Computed values

Calculations on AlN (space group F-43m) with GGA-PBE yield a formation energy of -1.35 eV per atom. Experiment gives AlN (P63mc) a formation enthalpy of -318 kJ/mol (298.15 K). Calculations on palladium cobalt oxide delafossite with GGA-PBEsol yield a formation energy of -0.91 eV per atom. With PBE+D3, we obtain for dipalladium silicide (space group P$\bar{6}$2m, hexagonal) a formation energy of -0.75 eV per atom. Experiment gives it a formation enthalpy of -240 kJ/mol (298 K). With BEEF-vdW, we obtain for Tl-2212 (TBCCO-2212) a formation energy of -1.54 eV per atom. Calculations on L12 ZrRh$_{3}$ with RPBE yield a formation energy of -0.68 eV per atom. Calculations on alunite (KAl$_{3}$(SO$_{4}$)$_{2}$(OH)$_{6}$) with B3LYP yield a formation energy of -1.96 eV per atom. Measurements on KAl3(SO4)2(OH)6 (R-3m) find a formation enthalpy of -5170 kJ/mol (alunite, 298 K). Calculations on sursassite Mn$_{2}$Al$_{3}$Si$_{3}$O$_{11}$(OH)$_{3}$ with r2SCAN+D3 (remark: D3 may have made this false) yield a formation energy of -2.65 eV per atom. Calculations on CsCl-type LaAg with BLYP yield a formation energy of -0.37 eV per atom. Calculations on gaspéite (nickelous carbonate) with HSE06+D3 (remark: D3 may have made this false) yield a formation energy of -1.54 eV per atom. In the lab, it shows a formation enthalpy of -689.1 kJ/mol (single crystal, 298 K). With r2SCAN+rVV10, corrected for spin-orbit coupling, we obtain for InTe (space group Fm-3m) a formation energy of -0.39 eV per atom. In experiments on InTe (I4/mcm), the formation enthalpy is -71.2 kJ/mol (298.15 K, direct synthesis in a calorimetric bomb). With r2SCANh, we obtain for thenardite (disodium sulfate) a formation energy of -1.98 eV per atom. Measurements on Na2SO4 (Fddd) find a formation enthalpy of -1387.1 kJ/mol, or -2.0537 eV/atom (orthorhombic, 298 K). With SCAN, we obtain for Pb2Nb2O3(SeO3)4 (space group C2/c) a formation energy of -1.59 eV per atom. Calculations on rock-salt lanthanum monosulphide with LAK yield a formation energy of -2.33 eV per atom. In the lab, LaS (Fm-3m) shows a formation enthalpy of -456 kJ/mol (298 K). Calculations on ZnAs2 (space group P21/c) with optB88-vdW yield a formation energy of -0.15 eV per atom. Measurements on ZnAs2 (P21/c) find a formation enthalpy of -73.61 kJ/mol (emf of a molten-salt cell). Calculations on WTe2 (space group Pmn21) with r2SCAN+D3 yield a formation energy of -0.11 eV per atom. Experimentally, it has a formation enthalpy of -38 kJ/mol (single crystal, 298.15 K, fluorine combustion calorimetry). With HSE06, we obtain for CaF2 (space group Fm-3m) a formation energy of -4.08 eV per atom. Experimentally, it has a formation enthalpy of -1219.6 kJ/mol (fluorite, 298.15 K).